Task: estimate the HSE06 result for In$_{3}$GaP$_{3}$As in Cm (-2.4% biaxial strain parallel to (001)).
Answer: theoretical smallest direct gap 1.166 eV, energy relative to the unstrained cell 11.30 meV/atom and mean in-plane stress, positive in tension -3.097 GPa

Q: What does HSE06 give for Ge2Sn4Se5Te in P3m1?
A: The theoretical band gap is 0.52 eV.

Q: What does PET-OMAD-S (machine-learned potential) give for SrMgAu$_{2}$Si$_{2}$ in P$\bar{3}$m1?
A: The energy of formation is -0.53 eV/atom.

Task: estimate the CHGNet 0.3.0 (machine-learned potential) result for WPt$_{3}$ in Pm$\bar{3}$m (remark: without LO-TO splitting).
Answer: top optical phonon 119 cm-1

Q: What does DD-r2SCANH give for Ga$_{3}$AlN$_{4}$ in P3m1?
A: The theoretical smallest direct gap is 4.132 eV.
Experimentally, Ga3AlN4 (alloy, P63mc) has a band gap of 3.95 eV (film, 106 nm, 300 K, spectroscopic ellipsometry).

Q: What does PBEsol give for LiNbO3-type MgTiO$_{3}$ in R3c ([0001] axis strained uniaxially by -1%) (remark: without LO-TO splitting)?
A: The top optical phonon is 783 cm-1.
When unstrained MgTiO3 (R-3) is measured, the highest zone-centre phonon is 714 cm⁻¹ (powder, 293 K, Raman spectroscopy).

Q: What does PBEsol give for TaNbPt2 in C2/m (+2.4% biaxial strain in the (001) plane, other dimensions held) (remark: without LO-TO splitting)?
A: The top optical phonon is 201 cm-1.

Task: estimate the PET-OMat-S (machine-learned potential) result for CuAgIn$_{2}$S$_{4}$ in I$\bar{4}$.
Answer: energy of formation -0.47 eV/atom

Task: estimate the HSE03 result for SrPdAl3 in Fmm2.
Answer: density of states within about 0.4 eV of the Fermi level 0.395 states/eV per atom

Q: What does HSE06 give for Ca₈SeSTe₆ in Pmm2?
A: The theoretical band gap is 2.96 eV.

Task: estimate the PBEsol result for Ba3PtO4 in I4/mmm.
Answer: lowest optical phonon at the zone centre (negative if imaginary) 12.15 cm⁻¹, mean electronic relative permittivity 5.668 and long-wavelength refractive index (mean over directions) 2.381

Task: estimate the r2SCAN+rVV10 result for SnCdSe2 in P63mc (on the lattice of SnZnSe2).
Answer: mean distance to the nearest neighbour 2.619 Å and mean distance from the Cd site to its 3 nearest neighbours 2.539 Å

Task: estimate the r2SCAN result for YTi$_{2}$N$_{3}$ in P$\bar{3}$m1.
Answer: density of states within about 0.2 eV of the Fermi level 0.338 states/eV per atom

Q: What does PET-OMat-S (machine-learned potential) give for MgBeSe2 in Cm (remark: without LO-TO splitting)?
A: The top optical phonon is 494 cm-1.

Task: estimate the LDA result for CaIn$_{2}$PbCl$_{6}$ in R3 (remark: doubtful: it includes the strain energy of another functional's geometry).
Answer: energy of formation -1.48 eV/atom

Q: What does PBEsol give for BaCa$_{2}$Mg$_{6}$Sb$_{6}$ in P$\bar{3}$1m?
A: The longitudinal speed of sound in a polycrystal is 4.285 km/s, the transverse speed of sound in a polycrystal is 2.517 km/s and the elastic Debye temperature is 269.7 K.